First-principles data

According to r²SCAN+rVV10, N substituting for Se in NbWS2Se2 [P-6m2] (25% N) has an electronic DOS in a window of about ±0.4 eV centered on the Fermi energy of 0.231 states/eV per atom.

At the PBE+D3(BJ) level, HfSe2 [C2/m] shows a lattice parameter a of 6.430 Å, a lattice constant b of 3.719 Å, a c-axis lattice parameter of 6.066 Å, a volumetric mass density of 7.702 g/cm^3, a mean nearest-neighbor separation of 2.668 Å and an average distance d_avg from Se to the 3 nearest atoms of 2.669 Å. Measurements on HfSe2 (P-3m1) find a density of 7.46 g/cm³.

At the GGA-PBEsol level, Al substituting for Ga (next to 1 N) in Ga2NP [P3m1] (1 in 18) (remark: doubtful) shows an electronic DOS in a window of about ±0.4 eV centered on the Fermi energy of 0.071 states/eV per atom.

At the GGA-PBEsol level, the neutral Au self-interstitial in AuInO2 [R-3m] (28-atom simulation cell) shows an electronic DOS in a window of about ±0.4 eV centered on the Fermi energy of 0.085 states/eV per atom.

According to GGA-PBE, a neutral Si vacancy (next to 3 Co, 1 Ni and 6 Si) in Co3NiSi8 [Pmmm] (24-atom cell, from the pure elements) has a formation energy of 2.07 eV.

At the WC level, the (010) surface of WMoGeSi3 [Amm2] (9.1 Å film) shows a workfunction of 4.38 eV.

According to MACE-MPA-0 (machine-learned potential), CsKTl2O2 [P-1] has a volume of 27.2 Å³ per atom.

At the r²SCAN level, the (110) surface of CdBiS2Br [C2/m] (7.8 Å film) shows a calculated direct band gap of 2.371 eV.

At the rev-vdW-DF2 level, a neutral missing N atom in BN [Fmm2] (24-atom simulation cell) (remark: doubtful: the moment doesn't fit the electron count, so bands are partly filled on this k-mesh) shows a net spin magnetization integrated over the cell of 0.725 μB and a maximum local spin moment of 0.069 μB.

According to PBE+D3(BJ), BiSbSe3 [R3m] (at a (0001) biaxial strain of -0.5%) has a lattice parameter a of 4.065 Å and a c-axis lattice parameter of 28.39 Å.

At the rev-vdW-DF2 level, a 2D sheet of CuCrTe2 [P-4m2] (2L) shows an electronic DOS in a window of about ±0.2 eV centered on the Fermi energy of 0.633 states/eV per atom, a spin polarisation near the Fermi level of 99.95 % and a maximum local spin moment of 2.992 μB.

According to GGA-PBEsol, AgCuIn6(110) surface [C2/m] (11.7 Å thin film) has a workfunction of 4.05 eV.

According to GGA-PBEsol, Ti2Cu(001) surface [I4/mmm] (5.3 Å thin film) has a workfunction of 4.10 eV.

According to GGA-PBEsol, Al2InGaO6 [R3] has a c44 of 97.82 GPa, a maximum zone-centre phonon frequency ω_max of the modelled cell of 688.2 1/cm, a VRH Poisson's ratio of 0.276, a polycrystalline P-wave velocity of 7.825 km s⁻¹, an aggregate shear-wave velocity VS of 4.355 km s⁻¹ and an elastic Debye temperature θD of 677.0 K.

According to optB88-vdW, a sheet of Bi3SbTe6 has an ionisation energy of 5.47 eV.

According to PBE+D3(BJ), the neutral In self-interstitial in In3Al2As3Sb2 [Cm] (30-atom simulation cell, with respect to the elemental phases) (remark: doubtful: it includes the strain energy of another functional's geometry) has a formation energy of 1.81 eV.

According to GGA-PBE, CoNiSi4 [R-3m] has an electronic DOS in a window of about ±0.2 eV centered on the Fermi energy of 0.179 states/eV per atom.

At the r²SCAN+D3(BJ) level, a 2D sheet of HfPtS2Se2 [Pm] (2L) shows a directional harmonic mean hole mass ⟨1/mh*⟩⁻¹ of 0.355 m_0.

According to GGA-PBEsol, a Nb substitutional on Zr in ordered Zr0.5Ti0.5Si2 [F222] (substituted fraction x = 1/6) has an electronic DOS in a window of about ±0.4 eV centered on the Fermi energy of 0.339 states/eV per atom.

According to r²SCAN, TaSiC2 [R3m] has a calculated energy band gap of 0.00 eV.

According to GGA-PBEsol, the (11-20) surface of TaPbSe2 [P-6m2] (7.0 Å film) (remark: doubtful: it includes the strain energy of another functional's geometry) has a surface energy of 0.95 J/m².

At the GGA-PBE level, TiTaGe2(010) surface [Amm2] (7.6 Å thin film) shows a surface energy of 1.59 J/m².

According to vdW-DF-C09, TiNb2N3(010) surface [Cmcm] (7.6 Å thin film) has a calculated energy band gap of 0.00 eV.

According to MACE-MPA-0 (machine-learned potential), NbAsBr [Cm] (remark: doubtful: it relaxed to a cell whose proportions differ from the given one's by over 8%) has a VRH shear modulus G of 17.56 GPa, a Hill Young's modulus EH of 45.02 GPa and a maximum zone-centre phonon frequency ω_max of the modelled cell of 195.2 1/cm.

At the LDA level, the (010) surface of Si2CGe [Cm] (5.1 Å film) shows a workfunction of 5.29 eV.

According to HSE, GeBiSbTe4 [R3m] (remark: doubtful: the step to a band edge, which was taken from another method's bands, may not hold here) has a calculated direct band gap of 0.368 eV. Measurements on GeBiSbTe4 (trigonal, R-3m) find a band gap of 0.2 eV.

According to GGA-PBEsol, the (110) surface of MnZn [Pm-3m] (8.3 Å film) has a mean nearest-neighbor separation of 2.562 Å, a height difference between the highest and lowest nuclei in the film of 6.691 Å and a shortest interatomic distance of 2.558 Å.

According to GGA-PBEsol, a neutral missing O atom (next to 3 Sn) in ordered Sn0.75Si0.25O2 [Cmmm] (24-atom simulation cell, with respect to the elemental phases) has a formation energy of 4.15 eV.

At the PET-OMat-S (machine-learned potential) level, hcp Cu(10-11) surface (3.9 Å thin film) shows a surface energy of 1.54 J/m². Experiment gives Cu (Fm-3m) a mean surface energy of 1.67 J/m².

According to r²SCAN, a neutral F interstitial in NiO [R-3m] (28-atom simulation cell) has a net spin magnetization integrated over the cell of 1 μB and a maximum local spin moment of 1.570 μB.

At the CHGNet 0.3.0 (machine-learned potential) level, rock-salt InN [Fm-3m] shows a volume of 13.2 Å³ per atom. In the lab, InN (P63mc) shows a volume of 15.39 Å³/atom (diffraction).

According to optB88-vdW, the (110) surface of RhNiAl2 [P4/mmm] (8.3 Å film) has a workfunction of 4.70 eV.